Calculations on K3La3S3TeSe2 (#8) with MACE-MPA-0 (machine-learned potential) yield a volume per atom of 32 Å³ per atom. With PBEsol, we obtain for Pt2Si (I4/mmm) (+1% uniaxial strain along [001]) a room-temperature resistivity of 4 micro-ohm cm. When Pt2Si (I4/mmm) is measured, the resistivity is 35.2 μΩ cm (film, 295 K, four-point probe). Calculations on In2Se (#12) with PBEsol yield a D(E) averaged from about 0.2 eV below to about 0.2 eV above E_F of 0.227 states/eV per atom. Calculations on kesterite Li2CuPS4 with WC yield a conduction-band effective mass of 1.18 m0. Calculations on ZrVI6 (#162) (at 2 GPa) with r²SCAN+D3(BJ) (remark: not the ground state) yield a largest atomic spin magnetic moment of 2.608 μ_B. Calculations on TaCo (Cmcm) with r²SCAN+rVV10 yield a heat of formation of -0.2 eV per atom. With HSE06, we obtain for Sr2PdO4 (#65) a calculated smallest direct gap of 2.699 eV. Calculations on Ti2CuPd5 (#139) (-3.6% biaxial strain in the (001) plane, other dimensions held) with HSEsol yield a D(E) averaged from about 0.2 eV below to about 0.2 eV above E_F of 0.271 states/eV per atom, a spin polarisation of the electronic states near the Fermi level of 80.38 %, a largest atomic spin magnetic moment of 0.554 μ_B, a total energy per atom referenced to zero strain of 52.07 meV/atom and an average in-plane stress (tensile positive) of -18.25 GPa. Calculations on Cr3Si (Pm-3n) (-3.6% biaxial strain in the (110) plane, other dimensions held) with PET-OMat-S (machine-learned potential) (remark: without LO-TO splitting) yield a top zone-centre optical mode of 499 cm-1. With r2SCAN, we obtain for ZnPb4Se2Te3 (#119) a conduction-band effective mass of 0.66 m0. Calculations on K2CdSiTe4 (#121) (+1.2% shear strain between [110] and [001]) with PBEsol (remark: without LO-TO splitting) yield a top zone-centre optical mode of 335 cm-1. Calculations on NbP2 (#12) (+2.4% uniaxial strain along [010]) with optB88-vdW yield a total energy per atom referenced to zero strain of 5.841 meV/atom and a stress along the uniaxial loading direction (positive for tension) of 4.582 GPa. Calculations on Ni3Ge (#194) (+2.4% uniaxial strain along [1-100]) with r2SCAN yield a lattice constant a of 5.104 angstrom, a unit-cell edge length c of 4.014 angstrom, a ρ of 9.269 g/cm³, a mean NN distance of 2.480 angstrom, a shortest Ni–neighbor distance in the first coordination shell of 2.476 angstrom and a longest Ni bond length in the first coordination shell of 2.564 angstrom. Calculations on VCoGa2 (#123) with HISS yield a D(E) averaged from about 0.2 eV below to about 0.2 eV above E_F of 0.276 states/eV per atom and an average electron speed at the Fermi level of 5.990 10⁵ m/s. With PBEsol, we obtain for Cd2Zn2Se3Te (#6) (+2.25% shear strain between [001] and [010]) (remark: without LO-TO splitting) a top zone-centre optical mode of 209 cm-1. With MS0, we obtain for La2Ni3Ge (#187) (+1% biaxial strain in the (0001) plane, other dimensions held) a D(E) averaged from about 0.2 eV below to about 0.2 eV above E_F of 0.663 states/eV per atom, a total energy per atom referenced to zero strain of 2.912 meV/atom and an average in-plane stress (tensile positive) of 2.190 GPa.